Computed values

PET-OMAD-S (machine-learned potential) gives InScS2 (R3m) (-3.6% (0001) biaxial strain) a ΔE vs. the undeformed cell of 18.27 meV/atom and an average in-plane stress (tensile positive) of -4.064 GPa.

DFT-LDA gives Pt2TeSSe2 (C2/m) (remark: doubtful: it includes the strain energy of another functional's geometry) a ΔHf of -0.40 eV atom⁻¹.

HSE predicts that zinc blende indium nitride (+2.4% (001) biaxial strain) has a calculated energy gap of 0.30 eV. In the lab, unstrained InN (zincblende, F-43m) shows a band gap of 0.61 eV (direct).

GGA-PBEsol gives tetragonal barium peroxide (I4/mmm) (+4.5% [001]/[110] shear strain) a static εr of 15.9. In the lab, unstrained BaO2 (I4/mmm) shows a static permittivity of 10.7 (298 K, at 2 MHz).

HSE gives zinc-blende BP (F-43m) a calculated minimum direct band gap of 4.380 eV. As measured, BP (F-43m) has a smallest direct gap of 4.25 eV (film, photo- and electroreflectance).

HSE gives LiSrAs (P-6m2) a crystallographic density Dx of 3.895 g/cc, an average nearest-neighbour interatomic distance of 2.800 Å, a lattice parameter along the a axis of 4.389 Å, a cell parameter along the c axis of 4.332 Å and a ⟨dNN⟩ (As site, 3-fold coordination) of 2.534 Å.

r²SCAN+SOC predicts that AgCu2 (P4/nmm) (using the Cu2Sn cell parameters) has a calculated energy gap of 0.00 eV.

rev-vdW-DF2 predicts that InSbGeTe4 (R3m) (+1% (0001) biaxial strain) (remark: doubtful: the gap is so narrow that the bands may be crossed or inverted) has a calculated minimum direct band gap of 0.615 eV.

BEEF-vdW predicts that Mg5Pd (P-62m) has an atomic volume of 20.0 Å³/atom.

SevenNet-l3i5 (machine-learned potential) predicts that GaCo3Mg2 (R-3m) (-1% (0001) biaxial strain) has a softest optical mode frequency at q = 0 (negative if unstable) of 97.63 cm^-1.

r²SCAN gives Si2Se2SO (C2) a lattice parameter along the a axis of 10.02 Å, a cell length b of 5.932 Å, a cell parameter along the c axis of 5.241 Å, a crystallographic density Dx of 3.216 g/cc, an average nearest-neighbour interatomic distance of 1.932 Å and an average bond length from S to its 2 closest atoms of 2.138 Å.

GGA-PBEsol predicts that GaNiNb (F-43m) has a max. Γ phonon freq. (computed cell) of 272.6 cm^-1.

PET-OMAD-S (machine-learned potential) gives zircon-type calcium chromate a Hill-averaged shear modulus GH of 31.44 GPa, an E_Hill of 82.76 GPa, a C11 of 138.3 GPa, a C12 of 24.07 GPa, a C13 of 45.35 GPa and a C33 of 181.7 GPa.

HSE gives SrBaGe4P4 (P2/m) (remark: doubtful: it includes the strain energy of another functional's geometry) a ΔHf of -0.41 eV atom⁻¹.

DFT-LDA gives TaAsO5 (P4/nmm) (remark: doubtful: it includes the strain energy of another functional's geometry) a ΔHf of -2.34 eV atom⁻¹.

HSE predicts that InSc2La (P4/mmm) has a calculated energy gap of 0.00 eV.

PET-MAD-S 1.6 (machine-learned potential) predicts that AlInScN3 (P3m1) (-1.5% strain applied along the [1-100] axis) has a ΔE vs. the undeformed cell of 2.685 meV/atom and a uniaxial stress (tension positive) of -5.428 GPa.

r²SCAN predicts that WSi2 (tungsten disilicide) (Fddd) has a lattice parameter along the a axis of 4.553 Å, a cell length b of 7.874 Å, a cell parameter along the c axis of 8.941 Å, a crystallographic density Dx of 9.948 g/cc, an average nearest-neighbour interatomic distance of 2.588 Å and an average bond length from W to its 10 closest atoms of 2.615 Å. In the lab, WSi2 (tetragonal, I4/mmm) shows a density of 9.87 g/cm³ (theoretical density).

HSE gives Bi2CsF7 (Cmmm) (-0.75% strain applied along the [001] axis) an atomic volume of 19.8 Å³/atom.

PET-OMat-S (machine-learned potential) predicts that HfTe (P63mc) has a ΔHf of -0.15 eV atom⁻¹.

HISS+SOC predicts that ZrSiO4 (zirconium silicate) (P4/nbm) has a calculated minimum direct band gap of 6.080 eV.

r²SCAN predicts that ordered In0.5Al0.5N (P3m1) (P = 2 GPa) has a change in cell volume of -1.160 %.

PET-OMat-S (machine-learned potential) gives Pt2B (P63/mmc) (+0.75% (0001) biaxial strain) a softest optical mode frequency at q = 0 (negative if unstable) of 22.88 cm^-1.

r²SCAN gives MoInO4F (C2/m) (-3% strain applied along the [001] axis) (remark: doubtful: two programs disagree under PBEsol) a cell parameter along the c axis of 8.092 Å.